First-principles data

Q: What does evGW0@r2SCAN give for orthorhombic CdZn3SeTe3 (Amm2, orthorhombic)?
A: The calculated smallest direct gap is 2.047 eV.

Q: What does HSE give for rhombohedral cadmium zinc gallium oxide CdZnGa4O8 (R3m, rhombohedral) (at the lattice parameters of CdZnIn4O8)?
A: The calculated smallest direct gap is 1.867 eV.

Q: What does GGA-PBEsol give for triclinic LaTeO3F (P-1, triclinic) (uniaxially strained by -0.5% along [100])?
A: The calculated smallest direct gap is 3.649 eV.

Experiment gives unstrained SnS2 (P-3m1) a smallest direct gap of 2.88 eV (optical measurement).
Q: What does sX-LDA give for 2H-SnS2 (P-3m1, trigonal) ([0001]–[11-20] shear strain: +0.75%)?
A: The calculated smallest direct gap is 2.451 eV, the energy difference ΔE with respect to the unstrained lattice is 0.056 meV per atom and the shear stress τ is 0.065 GPa.

Q: What does rSCAN give for trigonal magnesium aluminum zirconium oxide MgAl2ZrO6 (P-3m1, trigonal)?
A: The calculated smallest direct gap is 2.074 eV.

Task: estimate the GGA-PBEsol result for monoclinic rubidium potassium silver arsenide RbKAgAs (P2_1/m, monoclinic).
Answer: calculated smallest direct gap 1.201 eV

Q: What does HSEsol give for monoclinic TaNbO2Br4I2 (Cm, monoclinic) (uniaxially strained by +0.8% along [001])?
A: The calculated smallest direct gap is 1.788 eV.

Q: What does DSH give for monoclinic C2F4 (P2_1/c, monoclinic) (at 3 GPa)?
A: The calculated smallest direct gap is 9.914 eV.

Task: estimate the HSE result for orthorhombic Mg2PN3 (Cmc2_1, orthorhombic).
Answer: calculated smallest direct gap 5.827 eV

Q: What does B3PW91 give for tetragonal rubidium lithium oxide RbLiO (P4/nmm, tetragonal) (at the lattice parameters of KLiO)?
A: The calculated smallest direct gap is 5.076 eV.

Q: What does DD-RSH-CAM give for ScGaIn2S6 (Pm)?
A: The calculated smallest direct gap is 2.882 eV.

Task: estimate the GGA-PBEsol result for monoclinic GaAl5P5As (Cm, monoclinic).
Answer: calculated smallest direct gap 1.704 eV

Q: What does r²SCAN give for NaLuRuH6 (F-43m) (+2.25% shear strain between [110] and [001])?
A: The calculated smallest direct gap is 3.035 eV.

Q: What does HLE16 give for monoclinic magnesium vanadium oxide MgV2O6 (C2/m, monoclinic)?
A: The calculated smallest direct gap is 2.552 eV.

Task: estimate the CAM-B3LYP result for orthorhombic ordered Mg0.25Cd0.75Se (Pmm2, orthorhombic).
Answer: calculated smallest direct gap 4.493 eV

Q: What does GGA-PBEsol give for rhombohedral Sn2Ge2STe3 (R3m, rhombohedral) (under biaxial strain of +1.5% in the (0001) plane)?
A: The calculated smallest direct gap is 0.275 eV.

Q: What does r²SCAN give for Bi2O2Se (I4/mmm) (+3% biaxial strain in the (110) plane, other dimensions held)?
A: The calculated smallest direct gap is 1.375 eV.

Task: estimate the GW (G₀W₀@HSE06) result for monoclinic Ba2CdB2O6 (C2/m, monoclinic) (+3% [010] uniaxial strain, lateral dimensions fixed).
Answer: calculated smallest direct gap 5.793 eV

Experimentally, unstrained ZnO (zinc blende, F-43m) has a band gap of 3.27 eV.
Q: What does HSE give for cubic zinc oxide ZnO (F-43m, cubic) (uniaxially strained by -2.4% along [110])?
A: The calculated smallest direct gap is 2.340 eV, the energy difference ΔE with respect to the unstrained lattice is 2.833 meV per atom and the applied uniaxial stress (σ > 0 for tension) is -3.181 GPa.

Task: estimate the CAM-B3LYP result for tetragonal CdGeN2 (I-42d, tetragonal).
Answer: calculated smallest direct gap 5.056 eV

Task: estimate the HSE06+D3 result for monoclinic SeOF2 (P2_1/m, monoclinic) (at 2 GPa).
Answer: calculated smallest direct gap 5.642 eV

Task: estimate the HSE result for orthorhombic potassium niobium sulfide KNbS3 (Amm2, orthorhombic).
Answer: calculated smallest direct gap 1.589 eV

Task: estimate the HSE result for Rb2PbSb2 (Ibam) (on the lattice of Cs2PbSb2).
Answer: calculated smallest direct gap 0.923 eV

Q: What does GGA-PBEsol give for ScAlN2 (R-3m) (+6.75% shear strain between [1-100] and [11-20])?
A: The calculated smallest direct gap is 2.356 eV.

Task: estimate the r2SCAN+D3(BJ) result for Rb2AuCuSe2 (C2/m).
Answer: calculated smallest direct gap 1.734 eV

Q: What does ωB97X give for orthorhombic ordered Sc0.25Al0.75N (Amm2, orthorhombic) (at 20 GPa)?
A: The calculated smallest direct gap is 9.604 eV.

Q: What does HISS give for trigonal WMo2Se2Te4 (P3m1, trigonal)?
A: The calculated smallest direct gap is 0.843 eV.

Q: What does M08-HX give for cubic strontium aluminum niobium oxide Sr2AlNbO6 (Fm-3m, cubic) (+4.5% [111] uniaxial strain, lateral dimensions fixed)?
A: The calculated smallest direct gap is 7.427 eV.

Q: What does optB86b-vdW+U give for monoclinic ZnSnSSe (Cm, monoclinic)?
A: The calculated smallest direct gap is 1.525 eV.

Q: What does GW (G₀W₀@r2SCAN) give for monoclinic Cs2Cd2SSe2 (C2/m, monoclinic)?
A: The calculated smallest direct gap is 2.676 eV.

In experiments on ZnSe (F-43m), the band gap is 2.58 eV (298 K, direct).
Task: estimate the r2SCAN0 result for ZnSe (R3m).
Answer: calculated smallest direct gap 3.460 eV

Task: estimate the HSEsol result for Sc5C3N (P63mc) (+4.5% shear strain between [0001] and [1-100]).
Answer: calculated smallest direct gap 0.559 eV